Calculations on trigonal Mo2SSe3 (space group P-3m1, No. 164) (+1.5% biaxial strain parallel to (0001), zero out-of-plane strain) with r2SCAN+rVV10 yield an electron effective mass m* of 0.64 m_e. Calculations on rhombohedral SrZrN2 (space group R-3m, No. 166) with HSE06@PBE yield a theoretical minimum direct energy gap of 1.798 eV. Calculations on a two-dimensional crystal of SnSSe with PBE0@PBE (remark: doubtful) yield an E_vac − E_VBM of 7.1 eV. Calculations on Sc3InGa2N6 (space group P3m1) (-3.6% biaxial strain in the (0001) plane) with DFT-r2SCAN (remark: without LO-TO splitting) yield a highest-frequency Γ mode without LO–TO splitting of 730 cm⁻¹. Calculations on tetragonal MnCoS (space group P4/nmm, No. 129) with SevenNet-l3i5 (machine-learned potential) yield a volume per atom of 14 Å³ per atom. Calculations on tetragonal Co2Ag (space group I4/mcm, No. 140) with EAM (force field) yield a volume per atom of 14 Å³ per atom. Calculations on tetragonal PbAl2HfO6 (space group P4/mmm, No. 123) with r2SCAN+rVV10 yield a volume per atom of 10 Å³ per atom. Calculations on In2AlP2As (space group Cm) (+2% uniaxial strain along [010]) with GW (G₀W₀@PBE) yield a theoretical band gap Eg of 1.6 eV. With DFT-PBE, we obtain for orthorhombic sodium iron trifluoride (space group Cmcm, No. 63) (+1% equibiaxial strain in (010)) a highest spin moment of any atom of 3.564 μB. Measurements on unstrained NaFeF3 (Pnma) find an ordered moment of 4.242 μB (for Fe, powder neutron diffraction). With vdW-DF, we obtain for TiSiO4 (space group Cmmm) a heat of formation of -3.0 eV atom⁻¹. Calculations on a sheet of MoS2 with DFT-PBE yield an E_vac − E_VBM of 5.9 eV. With DFT-PBE, we obtain for rock-salt germanium monosulfide (space group Fm-3m, No. 225) (remark: doubtful: it includes the strain energy of another functional's geometry) a heat of formation of -0.2 eV atom⁻¹. In the lab, GeS (Pnma) shows a formation enthalpy of -69 kJ/mol (298 K). Calculations on trigonal MgCdZn4O6 (space group P3m1, No. 156) (uniaxial strain ∥ [1-100]: +1.5%) with HSE06@PBE yield a theoretical minimum direct energy gap of 1.784 eV. With PET-OMat-S (machine-learned potential), we obtain for orthorhombic Hg2Sn2S3Te (space group Pmmm, No. 47) a volume per atom of 25 Å³ per atom. With DFT-PBE, we obtain for a two-dimensional crystal of Hf2Sn2TeS3Se4 (biaxial strain ε∥ = +1%) an E_vac − E_VBM of 5.9 eV. Calculations on rutile vanadium dioxide (space group P4_2/mnm, No. 136) (+2.4% biaxial strain parallel to (001), zero out-of-plane strain) with DFT-PBEsol yield a ⟨dNN⟩ of 1.919 angstrom, a minimum first-shell distance around V of 1.919 angstrom and a maximum distance from V to its first-shell neighbors of 1.978 angstrom. Calculations on rhombohedral PdSnSb2 (space group R3m, No. 160) with PET-OMat-S (machine-learned potential) yield a polycrystalline shear modulus in the Voigt-Reuss-Hill approximation of 7.21 GPa, a VRH Young's modulus of 20.64 GPa, a C11 of 60.62 GPa, a C12 of 41.45 GPa, a C13 of 44.02 GPa and a C33 of 73.82 GPa. With PET-MAD-S 1.6 (machine-learned potential), we obtain for fluorite-type magnesium fluoride a volume per atom of 10 Å³ per atom. Measurements on MgF2 (P42/mnm) find a volume of 10.73 Å³/atom (diffraction). Calculations on rhombohedral InGaSbBi (space group R3m, No. 160) (-1.5% equibiaxial strain in (10-10)) with PET-MAD-S 1.6 (machine-learned potential) yield a strain energy of 3.780 meV atom⁻¹ and an average in-plane stress (tensile positive) of -1.211 GPa. With AM05, we obtain for Ag3PS3 (space group R3c) a hole conductivity effective mass (directional harmonic mean) of 0.590 m_e. With DFT (LDA), we obtain for WMoS2Se2 (space group P-6m2) a hole conductivity effective mass (directional harmonic mean) of 0.763 m_e. With DFT-PBE, we obtain for tetragonal Zn6SnSe7 (space group I4/mmm, No. 139) a DOS within ~0.4 eV of EF of 0.157 states/eV per atom. With DFT-PBEsol, we obtain for beta-tin Si (space group I41/amd) (-1.2% uniaxial strain along [110]) a lowest q = 0 optical phonon frequency ν_opt (minus sign if imaginary) of 132.1 cm⁻¹. Calculations on rhombohedral In2Ga2AlP5 (space group R3m, No. 160) with DFT-PBEsol yield a hole conductivity effective mass (directional harmonic mean) of 0.237 m_e.